Simulation summary

MoAl₂ (space group P4/mmm, no. 123) / EAM (force field) / cell volume per atom 22.0 Å³ per atom
ordered Cd₀.₂₅Zn₀.₇₅S₀.₅Se₀.₅ (space group P3m1, no. 156) / WC / cell volume per atom 22.0 Å³ per atom
Cu₃Te₂ (space group P4mm, no. 99) / PET-OMAD-S (machine-learned potential) / cell volume per atom 18.8 Å³ per atom
ordered ScGa₀.₅Al₀.₅O₃ (space group P6̄m2, no. 187), -1% isotropic strain within the (0001) plane / SevenNet-l3i5 (machine-learned potential) / cell volume per atom 10.9 Å³ per atom
wurtzite InAs (space group P6₃mc, no. 186) / MACE-MPA-0 (machine-learned potential) / cell volume per atom 29.7 Å³ per atom; vs experimental value: InAs (F-43m): volume = 27.79 Å³/atom (diffraction)
SrLaAuSi3 (space group Amm2) / r²SCAN / cell volume per atom 23.1 Å³ per atom
InAgO (space group P4/mmm) / MACE-MPA-0 (machine-learned potential) / cell volume per atom 17.3 Å³ per atom
α-SnO (space group P4/nmm), -3% biaxial strain in the (001) plane / PBE+D3(BJ) / cell volume per atom 16.7 Å³ per atom; vs experimental value: unstrained SnO (P4/nmm): volume = 17.46 Å³/atom (diffraction)
HfZr2TiO8 (space group Cmm2), -1.5% biaxial strain in the (001) plane / GGA-PBEsol / cell volume per atom 11.8 Å³ per atom
KTaO3 (space group Pm-3m), -0.8% biaxial strain in the (001) plane / MACE-MPA-0 (machine-learned potential) / cell volume per atom 12.9 Å³ per atom; vs experimental value: unstrained KTaO3 (Pm-3m): volume = 12.69 Å³/atom (298 K, diffraction)
Li₂ThN₂ (space group P3̄, no. 147), pressurized to 6 GPa / PET-OMat-S (machine-learned potential) / cell volume per atom 12.5 Å³ per atom; vs experimental value: Li2ThN2 (P-3) at ambient pressure: volume = 13.11 Å³/atom (diffraction)
MgNi2-type TiCo₂, +1% uniaxial deformation along [0001] / MEAM (force field) / cell volume per atom 12.2 Å³ per atom; vs experimental value: unstrained TiCo2 (Fd-3m): volume = 12.55 Å³/atom (diffraction)